{"formula": "LaYAl2O6", "sg": "P4/mmm", "case": "-1.5% biaxial strain in the (001) plane", "xc": "PW91", "volume [Å³/atom]": 10.4}
{"formula": "Cd3S2Se", "sg": "Cm", "case": "(100)-plane biaxial strain: -1.5%", "xc": "HSE06@PBE", "calculated band gap [eV]": 1.75}
{"formula": "stannite Cu2ZnGeSe4", "case": "(001)-plane biaxial strain: +3%", "xc": "PET-OMAD-S (machine-learned potential)", "energy relative to the unstrained cell [meV/atom]": 8.209, "mean in-plane stress, positive in tension [GPa]": 2.047}
{"formula": "ordered Na0.5Li0.5MoO2", "sg": "C2/m", "case": "+1.6% biaxial (100) strain at constant perpendicular cell length", "xc": "PBEsol", "remark": "doubtful", "density of states within about 0.2 eV of the Fermi level [states/eV per atom]": 0.121}
{"formula": "Nb3ZrO8", "sg": "Cmmm", "case": "+3.6% biaxial strain in the (010) plane", "xc": "PW91", "remark": "doubtful: the average over energy may be far from the value at the Fermi level itself, and can even change the other way", "density of states within about 0.4 eV of the Fermi level [states/eV per atom]": 0.822}
{"formula": "Sr2BiNbO6", "sg": "Pmm2", "case": "in the Ba2BiNbO6 lattice", "xc": "PBEsol", "remark": "doubtful", "hole mass (harmonic mean over directions) [m_e]": 1.062}
{"formula": "Y6ScGaN8", "sg": "C2/m", "case": "-3% uniaxial strain along [010]", "xc": "PET-OMat-S+D3(BJ) (machine-learned potential)", "energy relative to the unstrained cell [meV/atom]": 11.27, "uniaxial stress, positive in tension [GPa]": -9.231}
{"formula": "MoSSe", "sg": "P63mc", "xc": "LDA", "volume [Å³/atom]": 18.2}
{"formula": "ordered AgTa0.5Nb0.5O3", "sg": "R3", "case": "(11-20)-plane biaxial strain: +1.6%", "xc": "CHGNet 0.3.0 (machine-learned potential)", "energy relative to the unstrained cell [meV/atom]": 3.027, "mean in-plane stress, positive in tension [GPa]": 2.342}
{"formula": "TaPtTe4", "sg": "P2/m", "xc": "optB86b-vdW", "density of states within about 0.2 eV of the Fermi level [states/eV per atom]": 0.620}
{"formula": "C14 HfFe2", "sg": "P63/mmc", "xc": "PBEsol", "formation energy [eV/atom]": -0.36}
{"formula": "ordered Au3Sn0.5Ge0.5", "sg": "Pmm2", "case": "(001)-plane biaxial strain: -2.4%", "xc": "PBE", "density of states within about 0.2 eV of the Fermi level [states/eV per atom]": 0.311, "energy relative to the unstrained cell [meV/atom]": 4.988, "mean in-plane stress, positive in tension [GPa]": -1.599}
{"formula": "CoRu2Ni", "sg": "P-6m2", "xc": "PET-OMat-S (machine-learned potential)", "lowest optical phonon at the zone centre (negative if imaginary) [cm⁻¹]": 114.6}
{"formula": "ordered Hf0.25Ti0.75O2", "sg": "Cmmm", "case": "+3% biaxial (100) strain at constant perpendicular cell length", "xc": "GLLB-SC", "remark": "doubtful", "electron effective mass [m_e]": 1.49}
{"formula": "ordered W0.75Mo0.25O3", "sg": "P4", "case": "(001)-plane biaxial strain: -1%", "xc": "r2SCAN+rVV10", "electron effective mass [m_e]": 0.29}
{"formula": "HfZr4N5", "sg": "I4/m", "case": "+3.6% biaxial strain in the (100) plane", "xc": "PBE", "lattice constant c [Å]": 4.751, "density [g/cm³]": 8.030, "mean distance to the nearest neighbour [Å]": 2.261, "shortest distance from N to its first shell of neighbours [Å]": 2.235, "longest distance from N to its first shell of neighbours [Å]": 2.390, "strain normal to the (100) plane [%]": -1.877}
{"formula": "ScGaAs2O8", "sg": "P-4", "case": "in the ScGaP2O8 lattice", "xc": "HSE06", "calculated smallest direct gap [eV]": 5.857}
{"formula": "ordered WS0.75Se1.25", "sg": "P3m1", "case": "P3m1 chemical order, 10% hetero-pairs", "xc": "GLLB-SC", "calculated smallest direct gap [eV]": 1.339}
{"formula": "Mg2OsH6", "sg": "Fm-3m", "case": "(111)-plane biaxial strain: +2%", "xc": "HSE06@PBE", "calculated band gap [eV]": 4.56}
{"formula": "Ga4N3F3", "sg": "C2", "xc": "PBEsol", "electron effective mass [m_e]": 0.20}
{"formula": "HfNbS4", "case": "two-dimensional structure, +1.2% uniaxial strain along the shortest lattice vector", "xc": "PBE", "work function [eV]": 5.41}
{"formula": "Zn2Al5", "sg": "C2/m", "case": "+1.5% biaxial strain in the (001) plane", "xc": "PBE", "density of states within about 0.2 eV of the Fermi level [states/eV per atom]": 0.377, "mean in-plane stress, positive in tension [GPa]": 1.767}
{"formula": "VNbN", "sg": "P3m1", "xc": "PBEsol", "density [g/cm³]": 7.341, "mean distance to the nearest neighbour [Å]": 2.045, "lattice constant a [Å]": 2.991, "lattice constant c [Å]": 4.609, "mean distance from the V site to its 3 nearest neighbours [Å]": 1.994}
{"formula": "Ga3AlP4", "sg": "Cm", "case": "-1% biaxial strain in the (010) plane", "xc": "r2SCAN", "longest distance from Ga to its first shell of neighbours [Å]": 2.358, "strain normal to the (010) plane [%]": 0.560}
{"formula": "Nb3WO8", "sg": "Cmmm", "xc": "PBEsol", "volume [Å³/atom]": 11.5}
{"formula": "hexagonal close-packed Mo", "xc": "MEAM (force field)", "remark": "doubtful: it relaxed to a cell whose proportions differ from the given one's by over 8%", "volume [Å³/atom]": 15.7, "experiment": "Mo (Im-3m): volume = 15.59 Å³/atom (diffraction)"}
{"formula": "Ba2BiTaO6", "sg": "Pmm2", "xc": "PBE", "remark": "doubtful", "hole mass (harmonic mean over directions) [m_e]": 1.125}
{"formula": "InAl2P2Sb", "sg": "P3m1", "xc": "PW91", "electron effective mass [m_e]": 0.12}
{"formula": "ordered Sn0.125Si0.875", "sg": "Amm2", "xc": "GFN1-xTB (tight binding)", "volume [Å³/atom]": 23.0}
{"formula": "Li6ZnO4", "sg": "P42/nmc", "case": "+0.5% biaxial strain in the (001) plane", "xc": "mBJ", "calculated band gap [eV]": 5.56}
{"formula": "KBr", "sg": "Fm-3m", "case": "in the KI lattice", "xc": "r2SCAN", "shear modulus (Hill average) [GPa]": 4.84, "Young's modulus (Hill average) [GPa]": 10.71, "elastic constant C11 [GPa]": 9.66, "elastic constant C12 [GPa]": 1.95, "elastic constant C44 [GPa]": 5.64, "experiment": "unstrained KBr (cubic, Fm-3m): Young's modulus = 26.9 GPa (single crystal); unstrained KBr (rock salt, Fm-3m): shear modulus = 7.86 GPa (300 K, Hill average of single-crystal constants, ultrasonic pulse)"}
{"formula": "BP", "sg": "P-6m2", "xc": "rev-vdW-DF2", "volume [Å³/atom]": 15.9, "experiment": "BP (F-43m): volume = 11.77 Å³/atom (diffraction)"}